DFT results

r²SCAN predicts that a neutral Hf vacancy in HfTi3C2 in P63/mmc (48-atom cell, from the pure elements) has a formation energy of 2.62 eV.
evGW0@r2SCAN gives the (110) surface of LiI in Fm-3m (4.2 Å film) (remark: doubtful) a theoretical direct band gap of 7.194 eV. As measured, bulk LiI (Fm-3m) has a band gap of 6.4 eV.
GAM gives neutral antisite silver on the bismuth sublattice in Ag$_3$Bi$_3$ZrS$_8$ in R-3m (30-atom simulation cell) a theoretical max. energy gap near E$_F$ of 1.029 eV and a theoretical HOMO-LUMO energy gap ΔE$_{HL}$ of 0.000 eV.
PBEsol+DMFT predicts that a (10-11) slab of Mn$_3$Ge in P6$_3$/mmc (9.0 Å thick) has a theoretical energy band gap of 0.00 eV. As measured, bulk Mn3Ge (phase not stated) has a band gap of 0 eV (a metal, no gap).
optPBE-vdW predicts that a neutral vacant cadmium site (site 4 of 4) in MgCd$_2$S$_3$ in Cm (36-atom simulation cell) (remark: doubtful: the moment doesn't fit the electron count, so bands are partly filled on this k-mesh) has a total spin magnetic moment of the cell of 1.665 μ_B and a maximum site-projected spin moment of 0.193 μ_B.
r²SCAN predicts that neutral antisite antimony on the arsenic sublattice (site 5 of 6) in In$_8$PAs$_6$Sb in Cm (32-atom simulation cell) has a mean outward relaxation of the nearest neighbours around the defect of 0.116 Å and a largest host-atom relaxation distance of 0.141 Å.
r2SCAN+rVV10 predicts that a neutral Te vacancy (next to 4 Te) in In2Te5 in C2/m (35-atom cell) has a total spin magnetic moment of the cell of 2 μ_B and a maximum site-projected spin moment of 0.294 μ_B.
HSE06+D3 predicts that MgSb$_2$F$_8$ in C2/m has a mean atomic volume of 14.4 Å3/atom.
DFT-LDA predicts that Sn substituting for In (site 4 of 5) in In5GaP2Sb4 in Pmm2 (1 in 10) (remark: doubtful: it includes the strain energy of another functional's geometry) has a substitution energy of 0.57 eV.
GGA-PBEsol gives La$_3$CoAl$_3$Si$_2$ in P-62m a lowest q = 0 optical phonon frequency ν$_{opt}$ (minus sign if imaginary) of 100.2 1/cm.
BEEF-vdW predicts that the (001) surface of VNbO4 in I41/a (7.6 Å film) has a maximum site-projected spin moment of 1.770 μ_B.
HSE gives Hf$_2$ZrNbN$_3$ in R3m a DOS within ~0.2 eV of E$_F$ of 0.317 states/eV per atom.
HISS gives the (001) surface of AuCu2 in I41/amd (11.5 Å film) a DOS within ~0.2 eV of E$_F$ of 0.203 states/eV per atom.
HSE gives a neutral Li interstitial in Ba3InSe4Cl in I4/mcm (36-atom cell) a theoretical max. energy gap near E$_F$ of 2.026 eV, a theoretical HOMO-LUMO energy gap ΔE$_{HL}$ of 0.749 eV, a total spin magnetic moment of the cell of 1 μ_B and a maximum site-projected spin moment of 0.173 μ_B.
r2SCAN+rVV10 gives a substitutional lithium impurity at the palladium site in PdAu$_3$ in P6$_3$/mmc (1 in every 6 substituted) a DOS within ~0.4 eV of E$_F$ of 0.306 states/eV per atom.
HISS gives Sc$_{10}$TaGe$_5$ in Amm2 (two solute atoms far from each other) (remark: doubtful: it includes the strain energy of another functional's geometry) a pair interaction energy (negative = attractive) of 0.394 eV.